According to vdW-DF-C09, Co7Fe in P4/mmm (-0.5% strain applied along the [100] axis) has a magnetic moment of 1.7 μB/atom.

At the r2SCAN meta-GGA level, In3Lu in Pm-3m shows a density of states N(E) averaged over approximately EF ± 0.2 eV of 0.414 states/eV per atom.

At the DFT (PBEsol) level, Cd4HgTe5 in Imm2 (remark: without LO-TO splitting) shows a top zone-centre optical mode of 154 1/cm.

At the mBJ level, SnHfGe2O8 in Cmm2 (-2.4% (010) biaxial strain) shows a harmonic mean of the directional hole effective masses of 2.027 mₑ.

According to DFT (PBEsol), PbZnEr in F-43m (-1.5% (001) biaxial strain) (remark: not the ground state) has a density of states N(E) averaged over approximately EF ± 0.2 eV of 2.311 states/eV per atom, an average Fermi velocity of 0.797 10⁵ m/s, a degree of spin polarisation around EF of -89.76 %, a max. atomic spin moment ms of 2.345 μB, a strain energy Es of 3.846 meV/atom and a ⟨σ∥⟩ (tension positive) of -1.713 GPa.

According to AM05, t-HfO2 has an average volume per atom of 11 Å³ per atom. Experimentally, HfO2 (P21/c) has a volume of 11.53 Å³/atom (diffraction).

According to DFT (PBE), CoCu5Sn6 in P-3m1 (-2% uniaxial strain along [1-100]) has an average volume per atom of 19 Å³ per atom.

At the GW (G₀W₀@PBE) level, Si3Sn in P-4m2 shows a calculated min. direct gap of 0.928 eV.

At the PET-OMat-S (machine-learned potential) level, BSbGaAl2As5 in R3m shows an E_f of 0.0 eV atom⁻¹.

According to SevenNet-l3i5 (machine-learned potential), MnMoB8 in P2/m (remark: without LO-TO splitting) has a top zone-centre optical mode of 927 1/cm.

At the r2SCAN meta-GGA level, TaTi3Si2Ge2 in Pmmm (+4.5% uniaxial strain along [010]) shows a density of states N(E) averaged over approximately EF ± 0.2 eV of 0.530 states/eV per atom, a strain energy Es of 11.54 meV/atom and a uniaxial normal stress (compression negative) of 5.367 GPa.

According to DFT-LDA, an ultrathin sheet of GaSe (biaxially strained in plane by +2%) has a lowest optical phonon frequency at Γ (imaginary shown as negative) of 54.47 1/cm.

At the DFT (PBE) level, BiLa2F2Cl in P4mm shows a lowest optical phonon frequency at Γ (imaginary shown as negative) of 40.05 1/cm.

At the HSE06@PBE level, ordered GeSe0.5Te0.5 in Cm shows a calculated min. direct gap of 1.005 eV.

According to AM05, delafossite CuInO2 (under 1.5 GPa pressure) (remark: doubtful) has a harmonic mean of the directional hole effective masses of 3.506 mₑ.

At the DFT (PBEsol) level, Ga3Y2N5 in Immm shows an average volume per atom of 12 Å³ per atom.

At the DFT (PBEsol) level, PtNi3Ge2Si2 in Pm (+2.4% biaxial strain in the (100) plane) shows a maximum first-shell bond length around germanium of 2.818 angstrom and an out-of-plane strain ε⊥ for the (100) orientation of -2.328 %.

At the DFT (PBE) level, rock-salt LaSb in Fm-3m (+2% biaxial strain in the (001) plane) shows an average volume per atom of 36 Å³ per atom. Experiment gives unstrained LaSb (Fm-3m) a volume of 34.35 Å³/atom (diffraction).

According to revPBE, TaNb3 in Fm-3m (on the lattice of TaW3) has a density of states N(E) averaged over approximately EF ± 0.2 eV of 1.334 states/eV per atom and an average Fermi velocity of 5.620 10⁵ m/s.

According to DFT (PBE), Ti2WHfO8 in P-4m2 (+2% (110) biaxial strain) (remark: doubtful) has a density of states N(E) averaged over approximately EF ± 0.4 eV of 0.441 states/eV per atom and a degree of spin polarisation around EF of 49.26 %.

At the MACE-MPA-0 (machine-learned potential) level, Ga2Fe3Nb3C2 in P-4m2 shows a compression modulus of 192 GPa.

At the PBE0@PBE level, rhombohedral MoS2 (under 2 GPa pressure) shows a calculated band gap of 1.7 eV.

According to DFT (PBEsol), PdPtMn2 in Pmmm (+1.2% strain applied along the [100] axis) has an a of 2.788 angstrom, a b-axis lattice constant of 3.632 angstrom, a unit-cell parameter c of 5.528 angstrom, a density ρ of 12.20 g/cm^3, a mean nearest-neighbour distance of 2.672 angstrom and a shortest bond length from Pt to its first coordination sphere of 2.669 angstrom.

According to DFT (PBE), TiHfC2 in P63mc has a calculated min. direct gap of 0.695 eV.

At the SCAN level, AuCu3-type Pd3Mg shows a density of states N(E) averaged over approximately EF ± 0.2 eV of 0.897 states/eV per atom and an average Fermi velocity of 3.317 10⁵ m/s.

According to DFT-LDA, paratellurite (TeO2) (+1.6% (001) biaxial strain) has a calculated min. direct gap of 2.752 eV. In experiments on unstrained TeO2 (alpha-TeO2 (paratellurite), P41212), the smallest direct gap is 3.79 eV (powder, diffuse reflectance spectroscopy).

According to DFT (PBEsol), ilmenite-type SnCdO3 (-1.5% strain applied along the [0001] axis) has a calculated band gap of 1.2 eV. In the lab, unstrained SnCdO3 (ilmenite, R-3) shows a band gap of 3.07 eV.

At the DFT (PBEsol) level, Cr4AlSnC2 in P-6m2 (-2.4% biaxial strain in the (0001) plane) shows a density of states N(E) averaged over approximately EF ± 0.2 eV of 0.900 states/eV per atom, a degree of spin polarisation around EF of -4.72 %, a max. atomic spin moment ms of 0.385 μB, a strain energy Es of 16.39 meV/atom and a ⟨σ∥⟩ (tension positive) of -9.803 GPa.

According to DFT (PBE), wurtz-stannite GaCd2AgS4 has a calculated band gap of 1.1 eV. As measured, it has a band gap of 2.15 eV (300 K).

According to HSE06@PBE, ordered Mg0.25Cd0.25Zn0.5O in Pmm2 (ε_biax = -3% in the (100) plane, all other strains zero) has a calculated band gap of 2.6 eV.

According to rev-vdW-DF2, SbBN2 in Pmma (on the lattice of AlBN2) has a density of states N(E) averaged over approximately EF ± 0.2 eV of 0.259 states/eV per atom.

At the DFT (PBE) level, ordered Hf0.4Zr0.2Ti0.4N in Cm (+1.2% (010) biaxial strain) shows an average volume per atom of 11 Å³ per atom.